Calculated properties

Compound & Symmetry & System & Theory & Remark & Result & observed \\
\hline
monoclinic Sr2Mn(BO3)2 & C2/m, No. 12 & 300 K & r²SCAN+U & - & phonon thermal conductivity in the a direction inside one 100 nm grain 2.6 W/(m·K); phonon thermal conductivity in the b direction inside one 100 nm grain 2.5 W/(m·K); lattice thermal conductivity along the c axis within a single 100 nm grain 2.3 W/(m·K) & - \\
AgCrTeF2 & P4/mmm & - & DFT (r2SCAN) & - & per-axis rms displacement of Ag atoms from equilibrium at 0 K 0.050 Å; per-axis rms displacement of Cr atoms from equilibrium at 0 K 0.042 Å; per-axis rms displacement of Te atoms from equilibrium at 0 K 0.041 Å; per-axis rms displacement of F atoms from equilibrium at 0 K 0.068 Å & - \\
Cd5(BO3)3F & Cm & electrons & r²SCAN + spin-orbit coupling & - & thermoelectric power (TEP) at 600 K with doping of 1e+18 per cubic centimetre -462 μV/K; thermoelectric power (TEP) at 600 K with doping of 1e+19 per cubic centimetre -268 μV/K; thermoelectric power (TEP) at 600 K with doping of 1e+20 per cubic centimetre -102 μV/K & - \\
orthorhombic Sr4MnTaO8 & Cmmm, No. 65 & - & r²SCAN+U & - & formation enthalpy -3.10 eV atom⁻¹ & - \\
hexagonal ordered W0.75Mo0.25Se2 & P-6m2, No. 187 & 600 K & r²SCAN+rVV10 & - & median phonon MFP for thermal transport 69 nm; median group velocity of heat-carrying phonons 2.6 km s⁻¹; median τ of heat-carrying phonons 23 ps & - \\
orthorhombic yttrium trifluoride & Pnma, No. 62 & - & DFT (r2SCAN) & without LO-TO splitting & maximum zone-center phonon frequency (no LO-TO splitting) 510 cm-1 & highest zone-centre phonon = 514 cm⁻¹ (295 K, polarized Raman) \\
Ga2(SeO3)3 & P63/m & at 300 K & DFT (r2SCAN) & - & frequency at 50% cumulative lattice thermal conductivity for 100 nm grains 57 cm-1; frequency at 90% cumulative lattice thermal conductivity for 100 nm grains 166 cm-1 & - \\
monoclinic Zr2TiNi2Pd2As4 & Pm, No. 6 & - & HSE06 + spin-orbit coupling & - & intrinsic Seebeck coefficient at 300 K 2 μV/K; intrinsic Seebeck coefficient at 600 K 2 μV/K; intrinsic Seebeck coefficient at 900 K -2 μV/K & - \\
orthorhombic CsCu2Cl3 & Cmcm, No. 63 & CB electrons & r²SCAN + spin-orbit coupling & - & thermoelectric power (TEP) at 600 K with doping of 1e+18 per cubic centimetre -471 μV/K; thermoelectric power (TEP) at 600 K with doping of 1e+19 per cubic centimetre -276 μV/K; thermoelectric power (TEP) at 600 K with doping of 1e+20 per cubic centimetre -109 μV/K & - \\
monoclinic Tl2ZnI4 & P2_1, No. 4 & - & r²SCAN+rVV10 and r²SCAN & - & wavenumber of the most intense infrared band 176 cm-1; highest infrared intensity among the vibrational modes 96.8 km/mol; summed IR intensity ΣI_IR 524 km/mol; maximum polar LO phonon wavenumber 190 cm-1 & - \\
monoclinic ZnNiScO4 & C2/c, No. 15 & 600 K & r²SCAN+U & - & frequency at 50% cumulative lattice thermal conductivity for 100 nm grains 88 cm-1; frequency at 90% cumulative lattice thermal conductivity for 100 nm grains 243 cm-1 & - \\
orthorhombic Y2HfN3 & Immm, No. 71 & - & PBEsol + spin-orbit coupling & - & relative increase in electrical resistivity with temperature at 300 K 0.47 % per K; resistivity ρ at T = 77 K 1.0 μΩ-cm; resistivity of a 8 nm nanowire along the most favorable of the three axes at 300 K 27 μΩ-cm; 300 K current-weighted mean free path of conduction electrons 11 nm; Drude scattering time τ at 300 K 12 fs; electronic thermal conductivity from the Wiedemann–Franz law at 300 K 50 W/(m·K) & - \\
orthorhombic Ca4PNSe & Cmcm, No. 63 & - & DFT (r2SCAN) & has imaginary modes; without LO-TO splitting & maximum zone-center phonon frequency (no LO-TO splitting) 533 cm-1 & - \\
monoclinic Cu2HgGeTe2Se2 & C2, No. 5 & - & r²SCAN+rVV10 & - & average on-site force constant of Cu 68 N/m; average on-site force constant of Hg 64 N/m; average on-site force constant of Ge 164 N/m; average on-site force constant of Te 127 N/m; average on-site force constant of Se 126 N/m & - \\
pyrochlore erbium titanate & - & - & DFT (r2SCAN) & - & cell volume per atom 11.5 Å³/atom & - \\
cubic Cu3WO6 & Pa-3, No. 205 & - & DFT (r2SCAN) & - & average phonon frequency of the Cu atoms 184 cm-1; average phonon frequency of the W atoms 191 cm-1; average phonon frequency of the O atoms 457 cm-1 & - \\
BiGeSbO6 & P312 & - & DFT (r2SCAN) & - & average on-site force constant of Bi 140 N/m; average on-site force constant of Ge 408 N/m; average on-site force constant of Sb 608 N/m; average on-site force constant of O 226 N/m & - \\
monoclinic Pb(SeO3)2 & P2_1/c, No. 14 & CB electrons & HSE06 + spin-orbit coupling & - & peak τ-scaled power factor σS²/τ at 300 K 8.9 ×10¹⁰ W/(m K² s); peak τ-scaled power factor σS²/τ at 600 K 23 ×10¹⁰ W/(m K² s); peak τ-scaled power factor σS²/τ at 900 K 37 ×10¹⁰ W/(m K² s) & - \\
tetragonal Ca3Ti2O7 & I4/mmm, No. 139 & holes & r²SCAN + spin-orbit coupling & - & peak τ-scaled power factor σS²/τ at 300 K 9.4 ×10¹⁰ W/(m K² s); peak τ-scaled power factor σS²/τ at 600 K 24 ×10¹⁰ W/(m K² s); peak τ-scaled power factor σS²/τ at 900 K 38 ×10¹⁰ W/(m K² s) & - \\
NiSiO3 & C2/c & at 600 K & r²SCAN+U & - & phonon thermal conductivity in the a direction inside one 100 nm grain 2.3 W/(m·K); phonon thermal conductivity in the b direction inside one 100 nm grain 1.9 W/(m·K); lattice thermal conductivity along the c axis within a single 100 nm grain 4.1 W/(m·K) & - \\
tetragonal CuIn5Se8 & P-42m, No. 111 & - & r²SCAN+rVV10 & - & per-axis rms displacement of Cu atoms from equilibrium at 0 K 0.058 Å; per-axis rms displacement of In atoms from equilibrium at 0 K 0.043 Å; per-axis rms displacement of Se atoms from equilibrium at 0 K 0.046 Å & - \\
monoclinic Be3(PO4)2·2H2O & C2/c, No. 15 & - & DFT (r2SCAN) & - & average on-site force constant of Be 266 N/m; average on-site force constant of H 270 N/m; average on-site force constant of P 1073 N/m; average on-site force constant of O 441 N/m & - \\
tetragonal LaPdSb2 & P4/nmm, No. 129 & - & r²SCAN+rVV10 & - & slope of ω(P) for the highest-energy phonon 2.7 cm-1/GPa; mode Grüneisen parameter of the highest-frequency phonon 1.13; minimum phonon Gruneisen parameter with a low-frequency cutoff of 50 cm-1 0.6; B 71 GPa & - \\
α-quartz-type GaAsO4 & P3121 & - & DFT (r2SCAN) & - & sum of the elastic compliance constants s11 and s12 at 0 K 15.4 1/TPa; s13(0 K) -3.75 1/TPa; s33(0 K) 12.2 1/TPa & - \\
monoclinic Sr2Ir3O8 & C2/m, No. 12 & - & PBEsol+U & - & maximum polar LO phonon wavenumber 615 cm-1 & - \\
cubic Ru3Sn7 & Im-3m, No. 229 & - & DFT (r2SCAN) & - & slope of ω(P) for the highest-energy phonon 4.3 cm-1/GPa; mode Grüneisen parameter of the highest-frequency phonon 2.22; minimum phonon Gruneisen parameter with a low-frequency cutoff of 50 cm-1 0.7; B 120 GPa & bulk modulus = 118.1 GPa (powder, synchrotron X-ray diffraction in a diamond anvil cell below 8 GPa) \\
monoclinic Bi2MnS4 & C2/m, No. 12 & - & DFT (r2SCAN) & without LO-TO splitting & maximum zone-center phonon frequency (no LO-TO splitting) 298 cm-1 & - \\
orthorhombic BaYAgTeSe2 & Cmcm, No. 63 & holes & r²SCAN + spin-orbit coupling & - & peak τ-scaled power factor σS²/τ at 300 K 4.5 ×10¹⁰ W/(m K² s); peak τ-scaled power factor σS²/τ at 600 K 12 ×10¹⁰ W/(m K² s); peak τ-scaled power factor σS²/τ at 900 K 19 ×10¹⁰ W/(m K² s) & - \\
Ba2CaWN4 & Fddd & electrons & r²SCAN + spin-orbit coupling & - & peak τ-scaled power factor σS²/τ at 300 K 13 ×10¹⁰ W/(m K² s); peak τ-scaled power factor σS²/τ at 600 K 27 ×10¹⁰ W/(m K² s); peak τ-scaled power factor σS²/τ at 900 K 32 ×10¹⁰ W/(m K² s) & - \\
A15 V3Au & Pm-3n, No. 223 & XPS Au 4f signal, reference: gold, in space group 225 & DFT (r2SCAN) & - & binding energy below the Fermi energy 85.14 eV; core-level binding energy shift 1.14 eV; ΔBE (initial-state contribution) 1.48 eV; BE shift due to core-hole screening -0.34 eV & - \\
trigonal Ge2Sb2S5 & P-3m1, No. 164 & - & HSE06 + spin-orbit coupling & - & number density of carriers of each sign without doping at 300 K 1.4e+19 per cm³; number density of carriers of each sign without doping at 600 K 6.4e+19 per cm³; number density of carriers of each sign without doping at 900 K 1.3e+20 per cm³ & - \\
zinc-blende Ge0.5Si0.5 & F-43m, No. 216 & XPS Ge 3d5/2 signal & hybrid DFT (HSE06) & - & binding energy below the valence band edge 28.70 eV & - \\